Simulation summary

[r²SCAN] sodium cyanide (NaCN) (R3m): theoretical VBM–CBM gap = 5.61 eV
[TPSSh] LiAgB2S4 (I-4), +3.38% shear strain between [110] and [001]: theoretical VBM–CBM gap = 2.77 eV
[HSEsol] Cr6GaP (Pm-3): theoretical VBM–CBM gap = 0.00 eV
[HSE06] Ca2GeP2 (Cmc21): theoretical VBM–CBM gap = 0.70 eV
[optB88-vdW] W10O29 (P2/m), +3.6% shear strain between [001] and [010]: theoretical VBM–CBM gap = 0.00 eV
[HSE06+D3(BJ)] SeO4 (C2/c) (remark: not the ground state): theoretical VBM–CBM gap = 1.46 eV
[HSE06] Cs2RbMg12As9 (Cmmm): theoretical VBM–CBM gap = 1.74 eV
[PBEsol] lead diiodide (PbI2), 2D sheet, +0.5% biaxial strain in its plane: theoretical VBM–CBM gap = 2.43 eV
[LDA] UCo3 (R-3m), +3% biaxial strain in the (0001) plane: theoretical VBM–CBM gap = 0.00 eV
[HSE06+D3(BJ)] TiSSe (Cm): theoretical VBM–CBM gap = 0.61 eV
[PBEsol+DMFT] ScCoSiC (Pmc2_1): theoretical VBM–CBM gap = 0.00 eV
[rev-vdW-DF2] LaIr2Al2 (I4/mmm): theoretical VBM–CBM gap = 0.00 eV
[PBEsol0] AuInGeSe2S2 (C2), +1.6% uniaxial strain along [100]: theoretical VBM–CBM gap = 2.30 eV
[PBEsol] Mg3Ag2P2S (P4/mmm), at 4 GPa: theoretical VBM–CBM gap = 0.00 eV
[HSE06] TaTi2SiC4 (P3m1), -3% biaxial strain in the (10-10) plane: theoretical VBM–CBM gap = 0.00 eV
[PBEsol+DMFT] hexagonal barium titanium selenide, -2% uniaxial strain along [0001]: theoretical VBM–CBM gap = 0.00 eV; vs observed: unstrained BaTiSe3 (P63/mmc): band gap 0.2 eV (polarised FTIR transmission)
[r²SCAN] AgInSeTe (R3m), -2.4% biaxial strain in the (0001) plane: theoretical VBM–CBM gap = 0.00 eV
[HSE06] NaLi5O6 (R32): theoretical VBM–CBM gap = 3.87 eV
[WC] K2ZrTiO6 (Cm), +1.6% uniaxial strain along [100], other dimensions held: theoretical VBM–CBM gap = 2.16 eV
[r²SCAN] Ti6NbWFe4 (I4/mmm): theoretical VBM–CBM gap = 0.00 eV
[HSE06] Ag2InGaO4 (P-3m1): theoretical VBM–CBM gap = 1.77 eV
[optPBE-vdW] Ni2Fe (P2/m): theoretical VBM–CBM gap = 0.00 eV
[LAK] CuIn3 (P6_3/mmc): theoretical VBM–CBM gap = 0.00 eV
[HSE06] Pb7SnSe8 (Fm-3m): theoretical VBM–CBM gap = 0.36 eV
[HSE06+D3(BJ)] C16H4F6P2Se2 (P-1): theoretical VBM–CBM gap = 2.01 eV
[HSE06] Cd4SSe2Te (R3m): theoretical VBM–CBM gap = 0.83 eV
[SCAN0] K3SbO4 (Imm2): theoretical VBM–CBM gap = 4.90 eV
[PBE0] Na3CrBr6 (P-31c): theoretical VBM–CBM gap = 4.01 eV
[BLYP] YLuSi2O7 (C2): theoretical VBM–CBM gap = 4.93 eV
[HSE06] MnGeSb2O8 (Cmmm) (remark: not the ground state; doubtful): theoretical VBM–CBM gap = 0.51 eV
[HSE03] Ge4SeTe3 (Pmc2_1), +3% biaxial strain in the (001) plane: theoretical VBM–CBM gap = 0.74 eV
[r2SCAN+rVV10] SnO (Pca21), +3% uniaxial strain along [100]: theoretical VBM–CBM gap = 1.81 eV; vs observed: unstrained SnO (P4/nmm): band gap 0.7 eV (indirect, optical absorption)